Calculated properties

Crystal; Space group; Theory; Remark; Result; lab value
trigonal V2Fe4Al3; P-3m1, trigonal; r²SCAN; -; "vanadium 3d occupation number per atom 3.9; DOS-weighted average of E − E_F over occupied V 3d states -2.10 eV; iron 3d occupation number per atom 6.9; DOS-weighted average of E − E_F over occupied Fe 3d states -2.25 eV; aluminum 3p occupation number per atom 2.6; DOS-weighted average of E − E_F over occupied Al 3p states -3.77 eV"; -
trigonal Y2CmN3; P-3m1, trigonal; r²SCAN; -; "net magnetic moment 7 μB per formula unit; saturation magnetization 0.90 T; spin polarization of the density of states at the Fermi level 94 %"; -
tetragonal Ba2MgGa3Ge4; P-4m2, tetragonal; r²SCAN; -; "barium 5p occupation number per atom 5.9; DOS-weighted average of E − E_F over occupied Ba 5p states -14.15 eV; gallium 4s occupation number per atom 1.2; DOS-weighted average of E − E_F over occupied Ga 4s states -6.78 eV; gallium 4p occupation number per atom 2.2; DOS-weighted average of E − E_F over occupied Ga 4p states -4.22 eV"; -
hexagonal BeMoN2; P6_3mc, hexagonal; r2SCAN shifted to the HSE06 gap; -; "index of refraction at 589 nm for light polarized perpendicular to the c-axis 3.78; n (E ∥ c, λ = 589 nm) 2.98"; -
rhombohedral Mg4Pt5Sn6; R3m, rhombohedral; r²SCAN; -; average volume per atom 21.1 Å³/atom; -
trigonal Ba4Cr2US9; P321, trigonal; r2SCAN+rVV10; -; "centre of gravity of the occupied U 5f states with respect to the top of the valence band -0.88 eV; sulfur 3p occupation number per atom 5.0; centre of gravity of the occupied S 3p states with respect to the top of the valence band -2.81 eV"; -
tetragonal Mg30ZnCrO32; P4/mmm, tetragonal; r2SCAN+U; -; "zinc 3d occupation number per atom 9.9; centre of gravity of the occupied Zn 3d states with respect to the top of the valence band -7.44 eV; chromium 3d occupation number per atom 4.5; centre of gravity of the occupied Cr 3d states with respect to the top of the valence band -2.72 eV; oxygen 2p occupation number per atom 5.5; centre of gravity of the occupied O 2p states with respect to the top of the valence band -5.61 eV"; -
orthorhombic MoP; Pnma, orthorhombic; r²SCAN; -; electronic DOS at the Fermi energy 0.47 per eV per atom; -
tetragonal SrRu2Zn2C; P4/mmm, tetragonal; r²SCAN; -; "modulus of elasticity in shear 74.4 GPa; Young's modulus 187 GPa; Poisson's ratio σ 0.26; volumetric mass density 7.49 g cm⁻³; K 123 GPa; universal anisotropy index A^U 0.46"; -
tetragonal SrPd4SnAs2; P4/mmm, tetragonal; r²SCAN; -; "imaginary part of the interband dielectric function at 0.5 eV 38; imaginary part of the interband dielectric function at 0.75 eV 25; imaginary part of the interband dielectric function at 1 eV 34; imaginary part of the interband dielectric function at 1.25 eV 30; imaginary part of the interband dielectric function at 1.5 eV 17; imaginary part of the interband dielectric function at 2 eV 13"; -
hexagonal Ag6SnBi; P-6m2, hexagonal; r²SCAN; -; "imaginary part of the interband dielectric function at 3 eV 8.7; imaginary part of the interband dielectric function at 5 eV 4.3"; -
TaN; I41md; r²SCAN; -; "modulus of elasticity in shear 270 GPa; Young's modulus 648 GPa; Poisson's ratio σ 0.20; volumetric mass density 15 g cm⁻³; K 358 GPa; universal anisotropy index A^U 0.04"; "TaN (P-6m2): bulk modulus 369 GPa (powder, synchrotron XRD in a diamond anvil cell to 41 GPa); TaN (hexagonal, P-62m): density 14.1 g/cm³ (directly measured, not X-ray density); TaN (ε, P-62m): Young's modulus 575.65 GPa (293 K)"
tetragonal SrNiZn2Ga; P4/mmm, tetragonal; r²SCAN; -; "ρλ along the worst axis 18.4 ×10⁻¹⁶ Ω m²; transport spin polarization 5 %"; -
CsBiIn2Br6; R3; r2SCAN+rVV10; -; "abs(C_Q) for Bi 6.10 MHz; max. NQR freq. (Bi) 1.02 MHz"; -
monoclinic LiNi2P3O10; P2_1/m, monoclinic; r2SCAN+U; -; mean local plus induced spin moment per Ni atom 2 Bohr magnetons; -
monoclinic Y3Ru2Zn4; C2/m, monoclinic; r²SCAN; -; stiffness coefficient c46 13.2 GPa; -
orthorhombic La2Pt4Al5; Fmmm, orthorhombic; r²SCAN; -; "mean Bader atomic volume of lanthanum 21.7 Å^3; mean Bader atomic volume of platinum 30.7 Å^3; mean Bader atomic volume of aluminum 9.5 Å^3"; -
monoclinic Pt2Au3Zn4; C2/m, monoclinic; r²SCAN; -; "CIELAB lightness L* 84; a* 0.00; b* 17; CIELAB chroma 17"; -
cubic CaScMgIn; F-43m, cubic; r²SCAN; -; electronic DOS at the Fermi energy 0.52 per eV per atom; -
Sc4Pt3; R-3; r²SCAN; -; "DOS(E_F) (with SOC) 0.65 per eV per atom; binding energy per atom relative to free atoms (SOC included) 5.63 eV/atom"; -
orthorhombic AuTlSb; Pna2_1, orthorhombic; r2SCAN+rVV10; -; "gold 5d occupation number per atom 9.6; DOS-weighted average of E − E_F over occupied Au 5d states -4.98 eV; thallium 6s occupation number per atom 1.7; DOS-weighted average of E − E_F over occupied Tl 6s states -6.02 eV; thallium 6p occupation number per atom 1.6; DOS-weighted average of E − E_F over occupied Tl 6p states -3.77 eV"; -
LiNbO3-type MnSnO3; -; r2SCAN+U; -; "manganese 3d occupation number per atom 5.2; centre of gravity of the occupied Mn 3d states with respect to the top of the valence band -2.17 eV; tin 5s occupation number per atom 0.6; centre of gravity of the occupied Sn 5s states with respect to the top of the valence band -7.54 eV; tin 5p occupation number per atom 0.9; centre of gravity of the occupied Sn 5p states with respect to the top of the valence band -5.09 eV"; -
monoclinic InRuO4; P2_1/c, monoclinic; r²SCAN; -; "indium 5s occupation number per atom 0.5; centre of gravity of the occupied In 5s states with respect to the top of the valence band -5.56 eV; indium 5p occupation number per atom 0.6; centre of gravity of the occupied In 5p states with respect to the top of the valence band -4.07 eV; ruthenium 4d occupation number per atom 5.5; centre of gravity of the occupied Ru 4d states with respect to the top of the valence band -4.20 eV"; -
hexagonal Mg3RuAg2In3; P-62m, hexagonal; r²SCAN; metallic, and in good metals electrons carry most of the heat; "bulk modulus divided by modulus of rigidity 2.49; longitudinal sound velocity 4.14 km/s; shear-wave speed c_s 2.12 km/s; average sound velocity 2.37 km/s; Debye characteristic temperature 262 K; minimal lattice thermal conductivity (k_min) 0.64 W m-1 K-1"; -
AgHgPS4; Pc; r²SCAN; -; average electron effective mass 0.34 m_0; -
Mg6In5Ga; C2/m; r²SCAN; -; "mean Bader atomic volume of magnesium 8.4 Å^3; mean Bader atomic volume of indium 37.5 Å^3; mean Bader atomic volume of gallium 34.0 Å^3"; -
orthorhombic PrPdGa; Pnma, orthorhombic; r²SCAN; -; "gallium 4p occupation number per atom 2.1; DOS-weighted average of E − E_F over occupied Ga 4p states -2.28 eV"; -
orthorhombic Cu2SbAs; Amm2, orthorhombic; r²SCAN; -; E_f 0.09 eV/atom; -
hexagonal Cu2TiSn; P6_3/mmc, hexagonal; r²SCAN; -; "unscreened free-electron (Drude) plasma energy 2.04 eV; lowest plasmon energy ħω_pl 14.46 eV; solar absorptance at zero transmittance 47 %; daylight transmission at 10 nm thickness 19 %; hyperbolic bandwidth 0.00 eV; average interband ε₂ between 800 and 2500 nm 26"; -
In2Ga; I4/mcm; r²SCAN; -; "modulus of elasticity in shear 4.6 GPa; Young's modulus 13.4 GPa; Poisson's ratio σ 0.45; volumetric mass density 6.96 g cm⁻³; K 45.8 GPa; universal anisotropy index A^U 0.14"; -
monoclinic Li3Pm2ErS6; C2/m, monoclinic; r²SCAN; -; "distance between the nearest lithium and sulfur atoms 2.67 Å; distance between the nearest erbium and sulfur atoms 2.72 Å; distance between the nearest promethium and sulfur atoms 2.80 Å"; -
monoclinic Cs3GaS3; C2/m, monoclinic; r2SCAN+rVV10; -; "mean Bader atomic volume of cesium 38.7 Å^3; mean Bader atomic volume of gallium 13.0 Å^3; mean Bader atomic volume of sulfur 36.2 Å^3"; -